DFT results

| Compound | Space group | System | Theory | Result | measured |
|---|---|---|---|---|---|
| K2Cu2Te5 | Cmcm | - | r²SCAN | bulk modulus 25 GPa | - |
| β-ZnB4O7 | - | - | r²SCAN | shear modulus 137 GPa; E-modulus 346 GPa | - |
| AuBe5-type ZrNi5 | - | (111) facet | r²SCAN | surface energy γ 2.32 J/m^2 | - |
| PtTe | R-3m | - | r2SCAN+D4 | magnetic moment per atom 0.00 μ_B/atom | - |
| YFe2Al | P6_3/mmc | - | r²SCAN | energy of the lowest non-altermagnetic order relative to the lowest altermagnetic order -29.7 meV per magnetic atom | - |
| CsRbSe3 | Cmc21 | - | r2SCAN+rVV10 | bulk modulus 17 GPa | - |
| CoNi3Si4 | P2_1/m | - | PBEsol+DMFT at 600 K with a fixed double counting, paramagnetic | calculated paramagnetic-phase band gap from dynamical mean-field theory 0.0 eV; mass enhancement m*/m from DFT+DMFT 1.19; Sommerfeld parameter γ per f.u. in dynamical mean-field theory (DMFT) 5.8 mJ/(mol K²); DMFT instantaneous local magnetic moment 1.322 Bohr magnetons; DMFT persistent local moment 0.08 Bohr magnetons | - |
| Cd5OS4 | I-4m2 | - | r²SCAN | ion-clamped dielectric constant (r²SCAN) 5.70 | - |
| La2Rh7 | R-3m | - | the RPA on formation and cohesion (on r2SCAN's orbitals) | RPA formation energy -0.394 eV per atom | - |
| MnGa4 | Im-3m | - | r²SCAN | bulk modulus 89 GPa | - |
| Mn2Ga3 | P4/m | - | PBEsol+DMFT at 600 K with a fixed double counting, paramagnetic | calculated paramagnetic-phase band gap from dynamical mean-field theory 0.0 eV; highest DMFT-calculated instantaneous local moment along the quantization axis 3.16 Bohr magnetons; DMFT persistent local moment 2.83 Bohr magnetons | - |
| SrLa2Se4 | I-42d | (112) facet | r²SCAN | surface energy γ 0.64 J/m^2 | - |
| Fe7Co | Im-3m | (411) facet | r²SCAN | surface energy γ 2.67 J/m^2 | - |
| NH4HCO2 | Pc | - | diffusion Monte Carlo on cohesion (with LDA's fixed nodes) | diffusion Monte Carlo cohesive energy 4.05 eV per atom | - |
| Ba4AsS2 | Cmcm | - | r²SCAN | heat of formation -1.82 eV per atom | - |
| HoNiAl | P-62m | - | the RPA on formation and cohesion (on r2SCAN's orbitals) | RPA formation energy -0.62 eV per atom | - |
| LaNi4Si | Cmmm | (221) facet, treated as non-magnetic | r²SCAN | workfunction 3.62 eV | - |
| CoTi4S8 | C2/m | - | r²SCAN | bulk modulus 64 GPa | - |
| NaRaP3O9·3H2O | P-1 | - | r2SCAN0 | V/N 12.1 Å³ per atom | - |
| MgGa2GeN4 | I-42m | - | derived from G0W0@HSE06 | Eg(G0W0) − Eg(HSE06) 0.69 eV | - |
| AlB2-type TiB2 | P6/mmm | element: B, hole: whole | r2SCAN, with a whole hole | first inflection point of the B K-edge with a full core hole 188.3 eV; B K-edge first-peak energy with a full core hole 192.0 eV; σ_abs at the first B K-edge XAS peak (FCH) 1.977 Mb; energy of the strongest B K-edge peak (full core hole) 197.6 eV | - |
| Ag2Al2Te3S | C2 | - | HSE06+D3 | heat of formation -0.49 eV per atom | - |
| Sr4NiTaO8 | Cmmm | - | r2SCAN+U | bulk modulus 128 GPa | - |
| LaMn2Si2 | I4/mmm | - | r²SCAN | V/N 18.5 Å³ per atom | volume = 18.03 Å³/atom (diffraction) |